Simulation summary

When cubic ZrBa6O8 (Fm-3m) is calculated with DFT (LDA) (remark: doubtful: it includes the strain energy of another functional's geometry), the E_form is -3.1 eV per atom.
When rhombohedral ZnHf2N (R-3m) ((0001) plane strained biaxially by +2.4%) is calculated with DFT-r2SCAN, the volume is 16 A^3/atom.
We ran SevenNet-l3i5 (machine-learned potential) on AsPO4 (Cmcm) and found that its E_form is -1.7 eV per atom.
When rhombohedral ordered MgSe0.5Te0.5 (R3m) is calculated with DFT-PBEsol (remark: without LO-TO splitting), the highest optical phonon frequency at Γ is 296 cm^-1.
We ran DFT-HSE06 on FrKI2 (R-3m) (+1.5% biaxial strain in the (0001) plane) and found that its calculated direct gap Eg,dir is 4.526 eV.
When RbCd2BO3Cl2 (R32) is calculated with r²SCAN+D4, the low-frequency dielectric constant is 6.
When NbNi (P4/nmm) is calculated with PET-OMat-S (machine-learned potential), the volume is 15 A^3/atom.
We ran DFT-HSE06 on orthorhombic CdPbS2 (Pmn21) (under 1 GPa) and found that its calculated direct gap Eg,dir is 1.345 eV.
When orthorhombic Pb5SnFe6 (Imm2) is calculated with DFT-PBEsol, the net magnetization is 1.1 Bohr magnetons per atom.
We ran DFT (LDA) on BaCuSn (P4/nmm) and found that its density of states within about 0.2 eV of the Fermi energy is 0.598 states/eV per atom.
We ran DD-r²SCANH on tetragonal MnK2Cl4Br2 (I4/mmm) ((001) biaxial strain, ε∥ = +2.4%, ε⊥ = 0) and found that its largest local magnetic moment (spin contribution) is 3.558 μB.
We ran DFT-r2SCAN on tetragonal Pt10WCr (I4/mmm) and found that its volume is 15 A^3/atom.
We ran SevenNet-0 (machine-learned potential) on tetragonal ScK2BO4 (I-4) and found that its GH is 27.02 GPa, its VRH Young's modulus is 71.90 GPa, its elastic modulus C11 is 122.3 GPa, its elastic modulus C12 is 41.40 GPa, its elastic modulus C13 is 57.28 GPa and its elastic modulus C33 is 83.79 GPa.
We ran MACE-MPA-0 (machine-learned potential) on monoclinic In2NaCsBr4 (P2/m) and found that its GH is 5.37 GPa, its VRH Young's modulus is 14.29 GPa, its Hill-averaged Poisson ratio is 0.330, its speed of sound (longitudinal, polycrystalline) is 2.395 km s⁻¹, its transverse acoustic velocity vT in polycrystalline form is 1.206 km s⁻¹ and its Debye temperature (elastic) is 118.1 K.
We ran DFT-HSE06 on cubic AlCu5 (F-43m) (constrained to the Cu5Sn lattice) and found that its density of states within about 0.2 eV of the Fermi energy is 0.358 states/eV per atom.
We ran DFT-HSE06 on ScAlO3 (R-3) and found that its calculated direct gap Eg,dir is 6.471 eV.
We ran DFT-PBEsol on SrYIn4 (I-4m2) (remark: without LO-TO splitting) and found that its highest optical phonon frequency at Γ is 204 cm^-1.
When tetragonal ZrKCs2OBr5 (I4mm) is calculated with r²SCAN+rVV10 (remark: doubtful), the orientationally averaged effective hole mass (harmonic average) is 1.271 m_0.
We ran HSEsol on trigonal Al2In2NSb3 (P3m1) and found that its volume is 26 A^3/atom.
When brookite (TiO2) is calculated with r²SCAN+D3(BJ)-ATM, the volume is 11 A^3/atom. As measured, it has a volume of 10.72 Å³/atom (diffraction).
When monoclinic HgCdBeTe3 (Cm) is calculated with PET-OMAD-S+D3(BJ) (machine-learned potential) (remark: without LO-TO splitting), the highest optical phonon frequency at Γ is 463 cm^-1.
We ran r²SCAN+rVV10 on trigonal ordered Sn0.25Ge0.75Te (P3m1) and found that its density of states within about 0.2 eV of the Fermi energy is 0.096 states/eV per atom.
We ran DFT-PBEsol on rhombohedral Co4P4SeS3 (R3) and found that its orientationally averaged effective hole mass (harmonic average) is 0.450 m_0, its GH is 132.9 GPa, its VRH Young's modulus is 317.1 GPa, its highest Γ-point phonon frequency of the simulation cell is 454.9 cm^-1, its mixing energy relative to CoPSe and CoPS in the P213 structure is 12.22 meV/atom and its Hill-averaged Poisson ratio is 0.193.
We ran PBEsol+D3 on triclinic SnCdLiNaS3Se (P1) and found that its electron band mass is 0.23 m_0.